Calculated properties

GAM run on ZrVPt2Se8 (P2/m) finished: density of states within about 0.4 eV of the Fermi energy = 0.425 states/eV per atom, spin polarization near the Fermi level = 45.60 %, largest on-site spin moment = 1.687 μB
SevenNet-l3i5 (machine-learned potential) run on Fe3Co4Si2 (P-3m1) finished: single-crystal elastic constant C44 = 47.23 GPa, Hill-averaged Poisson ratio = 0.385, polycrystalline longitudinal sound velocity = 5.685 km s⁻¹, transverse elastic wave velocity in the polycrystal = 2.457 km s⁻¹, elastic-constant Debye temperature T_D = 372.0 K
GGA-PBEsol run on CrMnIrNi (Pmmm) (remark: not the ground state; doubtful) finished: bulk modulus K = 308 GPa
r²SCAN run on Zr2Ta3NbN2 (P4mm) finished: computed bandgap energy = 0.00 eV
vdW-DF-C09 run on NbTiMoS6 (P3m1), -2% biaxial strain in the (0001) plane (remark: doubtful: the average over energy may be far from the value at the Fermi level itself, and can even change the other way) finished: density of states within about 0.2 eV of the Fermi energy = 0.411 states/eV per atom
HSE run on Mg4ZnSeTe4 (Cm), +0.75% biaxial strain in the (001) plane finished: volume = 31.4 Å^3/atom
MN12-SX run on Cs2InCl5 (P4/mmm), [100] axis strained uniaxially by -0.5% finished: computed bandgap energy = 3.80 eV
non-SCC DFTB (tight binding) run on SiO2 (silica) (Cc), ε_biax = +0.75% in the (001) plane finished: volume = 14.5 Å^3/atom [observed: unstrained SiO2 (Cc): volume 14.65 Å³/atom (diffraction)]
r²SCAN run on BaMgCu (P4/nmm) finished: single-crystal elastic constant C33 = 11.58 GPa, single-crystal elastic constant C44 = 10.38 GPa, Hill-averaged Poisson ratio = 0.235, polycrystalline longitudinal sound velocity = 2.583 km s⁻¹, transverse elastic wave velocity in the polycrystal = 1.520 km s⁻¹, elastic-constant Debye temperature T_D = 160.9 K
HSE run on CsTlAu2I4 (I222), at the lattice parameters of RbTlAu2I4 finished: average nearest-neighbor distance ⟨d_NN⟩ = 2.845 Å, average distance from the Cs site to its 8 nearest neighbors = 3.908 Å
rMS-RPBEl run on Mn2Cr3AlS8 (R-3m) finished: largest on-site spin moment = 4.285 μB
SevenNet-0 (machine-learned potential) run on NaAu3TiTe4 (P-43m) finished: lowest zone-center optical phonon frequency (negative if imaginary) = -34.20 1/cm